First-principles data

We ran DFT-PBEsol on ScInGa2O6 in R3 (R3 order with 50% unlike pairs) and found that its volume is 10.9 Å³/atom.
When WNbC in P3m1 is calculated with DFT-r2SCAN, the volume is 13.2 Å³/atom.
We ran DFT (LDA) on LiSbO2 in P4mm (under uniaxial strain of +1.6% in the [110] direction) and found that its volume is 13.7 Å³/atom.
When Zr5HfCN5 in P3m1 (under uniaxial strain of +3% in the [1-100] direction) is calculated with PET-OMat-S (machine-learned potential), the volume is 12.4 Å³/atom.
We ran MS2 on ThCr2Si2-type SrPd2Sb2 in I4/mmm and found that its volume is 23.3 Å³/atom.
When LaAlO3 in P3m1 is calculated with SevenNet-0 (machine-learned potential) (remark: doubtful: it relaxed to a cell whose proportions differ from the given one's by over 8%), the volume is 14.1 Å³/atom. Measurements on LaAlO3 (Pm-3m) find a volume of 11.11 Å³/atom (diffraction).
When InAl2As2Sb in Imm2 is calculated with MACE-MPA-0 (machine-learned potential), the volume is 27.2 Å³/atom.
We ran SevenNet-l3i5 (machine-learned potential) on ilmenite-type GeMnO3 in R-3 (remark: not the ground state) and found that its volume is 10.9 Å³/atom. In the lab, GeMnO3 (Pbca) shows a volume of 12.07 Å³/atom (diffraction).